Computed values

According to vdW-DF3-opt2, AuTi5 [P4/mmm, no. 123] has a DOS near EF (about ±0.2 eV) of 1.215 states/eV per atom. According to SevenNet-0 (machine-learned potential), Ag2O4SiZn [I-4, no. 82] has an E_f of -1.45 eV per atom. According to r2SCAN+D3(BJ), C6H4ClN3 [P-1, no. 2] (at 1 GPa) has an average volume per atom of 9.8 Å^3/atom. Experimentally, C6H4ClN3 (P-1) at ambient pressure has a volume of 10.63 Å³/atom (100 K, diffraction). At the MACE-MPA-0 (machine-learned potential) level, Au2BaSe4Si [I222, no. 23] shows a lowest zone-centre optic mode frequency (negative when imaginary) of 16.59 cm⁻¹. According to LDA, Pb2Rh [Fm-3m, no. 225] has an average volume per atom of 23.4 Å^3/atom. In experiments on Pb2Rh (I4/mcm), the volume is 21.64 Å³/atom (diffraction). According to HSE, AgBaScSe3 [P21/m, no. 11] ((001) biaxial strain, ε = +1.6%) has a calculated band gap of 1.58 eV. At the rev-vdW-DF2 level, CGeSi6 [Cmm2, no. 35] shows a DOS near EF (about ±0.2 eV) of 0.051 states/eV per atom. According to r2SCAN+D3(BJ), Au2HgSiS2Se2 [Fmm2] has an average volume per atom of 23.3 Å^3/atom. At the r²SCAN level, Cu2ScZn [Fm-3m, no. 225] shows a second-order elastic constant C44 of 47.44 GPa, a VRH Poisson's ratio of 0.361, a speed of sound (longitudinal, polycrystalline) of 4.794 km s⁻¹, a transverse elastic wave velocity in the polycrystal of 2.238 km s⁻¹ and a Debye temperature from elastic constants of 307.8 K. At the r²SCAN level, beta-cesium tin bromide ((001) biaxial strain, ε = +3%) shows a calculated direct band gap of 0.892 eV. According to PET-OMAD-S (machine-learned potential), Co3Si [P63/mmc, no. 194] (under uniaxial strain of +2% in the [0001] direction) has an energy relative to the unstrained structure of 4.957 meV per atom and a uniaxial stress σ (positive in tension) of 7.777 GPa. At the GGA-PBEsol level, CaLaOP [R-3m, no. 166] shows a calculated direct band gap of 2.144 eV.